r²SCAN predicts that the Ca-Zn-Sn compound CaZnSn in P6$_{3}$mc, #186 has an average linear thermal expansivity at room temperature of 19.3 ppm/°C, an α$_{L}$ (full QHA, 300 K) of 23.0 ppm/°C, a thermodynamic Gruneisen parameter (300 K) of 1.68, a rate of pressure rise with temperature at constant volume at room temperature of 2.8 MPa/K, a relative volume increase due to zero-point motion of 0.56 % of volume and a V(300 K) of 24.04 Å³ per atom. Measurements on it find a volume of 23.86 Å³/atom (diffraction).
r²SCAN gives the zinc beryllium telluride ZnBe$_{3}$Te$_{4}$ in P$\bar{4}$3m, #215 an average linear thermal expansivity at room temperature of 8.7 ppm/°C, a mean coefficient of linear thermal expansion from 300 to 1000 K of 10.0 ppm/°C, an α$_{L}$ (full QHA, 300 K) of 9.0 ppm/°C, a thermodynamic Gruneisen parameter (300 K) of 0.98, a rate of pressure rise with temperature at constant volume at room temperature of 1.5 MPa/K and a relative volume increase due to zero-point motion of 0.70 % of volume.
r²SCAN gives ZrSi2-type hafnium disilicide an average linear thermal expansivity at room temperature of 8.7 ppm/°C, a mean coefficient of linear thermal expansion from 300 to 1000 K of 9.5 ppm/°C, an α$_{L}$ (full QHA, 300 K) of 9.0 ppm/°C, a thermal expansivity due to electrons of 0.1 ppm/°C, a thermodynamic Gruneisen parameter (300 K) of 1.49 and a rate of pressure rise with temperature at constant volume at room temperature of 3.4 MPa/K. Experimentally, it has a linear thermal expansion coefficient of 8.6 10⁻⁶/K (298 K).
r²SCAN+rVV10 gives ordered Ga$_{0.5}$Al$_{0.5}$Sb in P$\bar{4}$m2, #115 an average linear thermal expansivity at room temperature of 5.4 ppm/°C, a mean coefficient of linear thermal expansion from 300 to 1000 K of 5.9 ppm/°C, an α$_{L}$ (full QHA, 300 K) of 5.5 ppm/°C, a thermodynamic Gruneisen parameter (300 K) of 0.68, a rate of pressure rise with temperature at constant volume at room temperature of 0.90 MPa/K and a relative volume increase due to zero-point motion of 0.35 % of volume.
r²SCAN predicts that wurtzite AlN in P63mc has an average linear thermal expansivity at room temperature of 3.1 ppm/°C, a mean coefficient of linear thermal expansion from 300 to 1000 K of 5.0 ppm/°C, an α$_{L}$ (full QHA, 300 K) of 3.1 ppm/°C, a thermodynamic Gruneisen parameter (300 K) of 0.80, a rate of pressure rise with temperature at constant volume at room temperature of 1.9 MPa/K and a relative volume increase due to zero-point motion of 0.81 % of volume. In the lab, it shows a linear thermal expansion coefficient of 4.6 10⁻⁶/K (98% AlN ceramic).
r²SCAN gives ZrRhP in Pnma an average linear thermal expansivity at room temperature of 8.6 ppm/°C, a mean coefficient of linear thermal expansion from 300 to 1000 K of 9.2 ppm/°C, an α$_{L}$ (full QHA, 300 K) of 9.1 ppm/°C, a thermodynamic Gruneisen parameter (300 K) of 2.17, a rate of pressure rise with temperature at constant volume at room temperature of 5.3 MPa/K and a relative volume increase due to zero-point motion of 0.42 % of volume.
r²SCAN+U gives cobalt chromate in Cmcm, #63 an average linear thermal expansivity at room temperature of 9.8 ppm/°C, a mean coefficient of linear thermal expansion from 300 to 1000 K of 11.0 ppm/°C, an α$_{L}$ (full QHA, 300 K) of 10.2 ppm/°C, a thermodynamic Gruneisen parameter (300 K) of 0.83, a rate of pressure rise with temperature at constant volume at room temperature of 2.1 MPa/K and a relative volume increase due to zero-point motion of 0.73 % of volume.
r²SCAN predicts that cobalt monoboride in Pnma, #62 has an average linear thermal expansivity at room temperature of 7.5 ppm/°C, a mean coefficient of linear thermal expansion from 300 to 1000 K of 9.4 ppm/°C, an α$_{L}$ (full QHA, 300 K) of 7.8 ppm/°C, a thermal expansivity due to electrons of 0.1 ppm/°C, a thermodynamic Gruneisen parameter (300 K) of 1.79 and a rate of pressure rise with temperature at constant volume at room temperature of 7.0 MPa/K.